First-principles data

With DFT (r2SCAN), we obtain for the (110) surface of CaB6 (Pm-3m) (14.6 Å film) a work function of 5.16 eV. In experiments on CaB6 (Pm-3m), the work function is 2.9 eV (thermionic emission).
With DFT (LDA), we obtain for CrB-type nickel monoboride a density of electronic states g(E) within roughly 0.4 eV on either side of the Fermi level of 0.309 states/eV per atom.
Calculations on Y2ZnHg (Fm-3m) with DFT-PBE yield an E_f of -0.43 eV/atom.
Calculations on TiPtSi2 (Pmn21) with SevenNet-l3i5 (machine-learned potential) (remark: without LO-TO splitting) yield a highest Γ-point phonon frequency of 384 cm^-1.
With WC, we obtain for the (100) surface of GeSi2C2Sn (I-4m2) (6.9 Å film) a work function of 4.57 eV.
With DFT-PBEsol, we obtain for the NiCuAl3(11-20) surface (#156) (6.1 Å thin film) a work function of 4.65 eV.
Calculations on the SrInAl2Sb(11-20) surface (#156) (9.0 Å thin film) with DFT-PBE (remark: doubtful) yield a density of electronic states g(E) within roughly 0.2 eV on either side of the Fermi level of 0.309 states/eV per atom.
With DFT-PBEsol, we obtain for Pb4Ga2NbVO12 (#139) (remark: doubtful: the gap is so narrow that the bands may be inverted) a hole conductivity effective mass (directional harmonic mean) of 0.418 m_e.
With DFT (LDA), we obtain for the ZrTiSi2(100) surface (#11) (15.4 Å thin film) a work function of 3.88 eV.
With PBE0@PBE, we obtain for InAlN2 (#156) a calculated largest eigenvalue gap in the neighborhood of the Fermi level of 2.704 eV and a calculated energy of the lowest unoccupied state relative to the highest occupied state of 2.704 eV. In the lab, Al0.5In0.5N (alloy, wurtzite, P63mc) shows an optical gap of 2.56 eV (film, sputtered on sapphire, degenerate n-type 10^20-10^21 cm-3, Burstein-Moss shifted).
With DFT-PBE, we obtain for neutral V_Ir in CuIrAl (#47) (pure-element reservoirs, 24-atom supercell) (remark: doubtful: it includes the strain energy of another functional's geometry) an E_f of 1.90 eV.
Calculations on the SiGe(100) surface (#119) (hydrogen-terminated film, 7.9 Å thick) with DFT-PBE yield an EA of 3.44 eV.
With DFT (LDA), we obtain for the Pb2SSe(11-20) surface (#156) (10.4 Å thin film) (remark: doubtful: it includes the strain energy of another functional's geometry) a surface energy per unit area of 0.53 J m⁻².
Calculations on Ba2ScTaO6 (Amm2) with DFT-PBE yield a static dielectric constant ε_0 of 36.8.
Calculations on GeSi3O8 (#5) with DFT-PBE yield a lattice parameter along the a axis of 7.205 Å, a cell parameter along the b axis of 7.202 Å and a unit cell dimension c of 7.106 Å.
Calculations on the CaCdF4(100) surface (#12) (12.5 Å thin film) with SevenNet-l3i5 (machine-learned potential) yield a surface energy per unit area of 0.37 J m⁻².
With DFT (LDA), we obtain for CdHgZr2S6 (R32) an average volume per atom of 21.5 Å³/atom.
With DFT-PBEsol, we obtain for a sheet of Ga2SeS (remark: doubtful) an EA of 3.93 eV.
With DFT (LDA), we obtain for Pb3CdSn2Te3Se3 (Amm2) (remark: doubtful: it includes the strain energy of another functional's geometry) an energy of mixing ΔE_mix (reference states: Pb3CdSn2Te6 and Pb3CdSn2Se6, both in space group Cmmm) of 23.78 meV/atom.
With DFT (LDA), we obtain for P_Se (site 5 of 6) in Mg3Cd2ZnSe6 (#8) (16.7% P-doped) (remark: doubtful) a total magnetic moment per cell of 0.157 Bohr magnetons and a maximum site-projected spin moment of 0.090 Bohr magnetons.
Calculations on Na2Li2B2O5 (#1) with DFT (LDA) (remark: doubtful: it includes the strain energy of another functional's geometry) yield an energy of mixing ΔE_mix (reference states: Na4B2O5 and Li4B2O5, both in space group C2/c) of 9.848 meV/atom.
With DFT-PBE, we obtain for the (11-20) surface of TlAlSSe (R3m) (5.5 Å film) a calculated E_g (direct) of 2.276 eV.
Calculations on the InAlPAs(11-20) surface (#160) (6.2 Å thin film) with DFT-PBEsol yield an EA of 4.81 eV.
Calculations on the (100) surface of Ba3LaAs2 (Immm) (7.0 Å film) with DFT-PBEsol yield a work function of 2.44 eV.
Calculations on the (100) surface of beta-Ga2O3 (C2/m) (11.9 Å film) with DFT-PBEsol yield an ionisation energy of 7.07 eV.
Calculations on the fcc copper(001) surface (3.6 Å thin film) with WC yield a calculated bandgap of 0.00 eV. Experiment gives bulk Cu (Fm-3m) a band gap of 0 eV (a metal, no gap).
Calculations on a free-standing 2D crystal of WSSe (#164) (1 monolayer) with PET-OMat-S (machine-learned potential) (remark: doubtful: it includes the strain energy of another functional's geometry) yield an E_f of -0.68 eV/atom.
With revPBE, we obtain for Cd6S3TeSe2 (#157) (remark: doubtful: it includes the strain energy of another functional's geometry) an energy of mixing ΔE_mix (reference states: Cd2SSe and Cd2STe, both in space group P3m1) of 0.422 meV/atom.
Calculations on neutral V_Zn (next to 2 S and 2 Se) in Zn4S3Se (#38) (simulation box of 48 atoms) with DFT (r2SCAN) yield a mean radial displacement of the defect's first coordination shell (positive outward) of -0.129 Å and a maximum host-atom displacement Δr_max of 0.220 Å.
Calculations on the BeZnO2(110) surface (#122) (9.0 Å thin film) with DFT-PBEsol yield an EA of 3.64 eV.
With optB88-vdW, we obtain for the (311) surface of Pd (Fm-3m) (10.5 Å film) a work function of 5.23 eV. Experiment gives Pd (fcc, Fm-3m) a work function of 5.12 eV.
Calculations on PbCl2-type thorium oxide with hybrid DFT (HSE06) yield a calculated largest eigenvalue gap in the neighborhood of the Fermi level of 5.071 eV and a calculated energy of the lowest unoccupied state relative to the highest occupied state of 5.071 eV. When ThO2 (Fm-3m) is measured, the band gap is 5.5 eV (approximate).